Calculated properties

ordered LiGa₀.₄Al₀.₆O₂ [P1̄] | r²SCAN | formation energy -2.64 eV per atom
CaCs₂Po₄Sn [I4̄2m] | r2SCAN+rVV10 | formation energy -0.93 eV per atom
Mn3O4 [I41/amd] | HSE | formation energy -1.97 eV per atom [experiment: formation enthalpy -1387 kJ/mol (298 K)]
silicon diarsenide [P4̄] | r2SCAN+rVV10 | formation energy 0.03 eV per atom [experiment: SiAs2 (Pbam): formation enthalpy -11.1 kJ/mol, or -0.03835 eV/atom (298 K, direct synthesis drop calorimetry)]
Ag₃FeO₉RhSc₃ [P3m1] | r2SCAN+U | formation energy -2.20 eV per atom
ErPt₂Si [R3̄m] | GGA-PBE | formation energy -1.03 eV per atom
F₆FeTi [R3̄] | r²SCAN | formation energy -3.21 eV per atom
CrF₆Ni [I4/m] | HSE | formation energy -2.55 eV per atom
LiMn2F7 [C2/c] | r2SCAN+U | formation energy -2.86 eV per atom
magnesium fluoride [P6₃/mmc] | GGA-PBE | formation energy -3.37 eV per atom [experiment: MgF2 (sellaite, P42/mnm): formation enthalpy -1124.2 kJ/mol, or -3.8839 eV/atom (298.15 K)]
F₃LiMg [R3̄] | r²SCAN | formation energy -3.54 eV per atom
CoFe₃Li₂O₆ [P1] | r2SCAN+U | formation energy -1.73 eV per atom